Simulation summary

compound, symmetry, case, theory, volume [Å³/atom], measured
AlPdTiLi, F-43m, -, vdW-DF-cx, 14.4, -
InZn2, C2/m, -, PBEsol, 17.9, -
aluminium antimonide, P42/mnm, -, SCAN+rVV10, 30.7, AlSb (F-43m): volume 28.86 Å³/atom (diffraction)
InGa2Ge, Pmmm, -, PBEsol, 20.3, -
BiInCu, P63mc, -, HSE06, 24.1, -
InRhIrTi, I-4m2, +0.5% biaxial strain in the (001) plane, SCAN+rVV10, 15.3, -
A15 vanadium-gallium, -, -1.5% biaxial strain in the (001) plane, HSE06, 13.4, -
ordered MgSn0.5Ge0.5N2, Pmn21, -1.5% uniaxial strain along [100], PET-OMat-S+D3(BJ) (machine-learned potential), 12.7, -
platinum(IV) selenide, Fd-3m, -, PET-OMAD-S (machine-learned potential), 23.2, PtSe2 (P-3m1): volume 20.18 Å³/atom (diffraction)
ordered Ga0.5Al0.5P, R3m, at 1.5 GPa, SevenNet-l3i5 (machine-learned potential), 20.4, -
Ga3AlP2Bi2, R3m, -, r2SCAN+SOC, 25.9, -
CuLi4NCl2, Immm, -, LDA, 14.7, -
discandium trisulfide, R-3, at 1.5 GPa, r2SCAN+D3(BJ), 20.9, -
MoRe2S5Te, Cm, -, HSE06+D3(BJ), 17.7, -
ordered In0.5Ga0.25Al0.25P0.75Sb0.25, Cm, -2% biaxial strain in the (001) plane, optB88-vdW, 25.4, -
AlPtZr, P-62m, -, PBEsol, 17.5, -
Cu2ZnSnSe4, I-42m, -, PET-OMAD-S+D3(BJ) (machine-learned potential), 21.9, volume 22.93 Å³/atom (diffraction)
Be2Hg4TeSe5, Cm, -3% biaxial strain in the (001) plane, PBEsol, 23.9, -
AgYSeS, Cm, -, LDA, 22.7, -
MoTa3N4, P-6m2, -, AM05, 10.4, -
Al4In3P4As3, R3m, -, PBEsol, 23.5, -
Cd2Cs2OSe2, C2/m, -, MACE-MPA-0 (machine-learned potential), 30.8, -
Mo2TiB4, Immm, -, PET-OMAD-S (machine-learned potential), 9.4, -
NbSn3S7Se, P3m1, -, r2SCAN+rVV10, 22.6, -
δ-hafnium(III) nitride, -, -2.4% uniaxial strain along [111], r²SCAN, 11.5, unstrained HfN (Fm-3m): volume 11.53 Å³/atom (diffraction)
CdSiF6, R-3, -1% biaxial strain in the (10-10) plane, SevenNet-0 (machine-learned potential), 13.4, -
germanium disulphide, P41212, -, r²SCAN, 24.0, GeS2 (I-42d): volume 22.88 Å³/atom (diffraction)
MgYGaO4, Imma, -, PBEsol, 12.0, -
Ag2MgSiS4, I-4, -, HSE06, 21.9, -
CuW5, Cmmm, -, EAM (force field), 15.5, -
Zn2AcPN4, I-42m, -, PBEsol, 12.3, -
IrZr2, I4/mcm, -, AM05, 19.6, -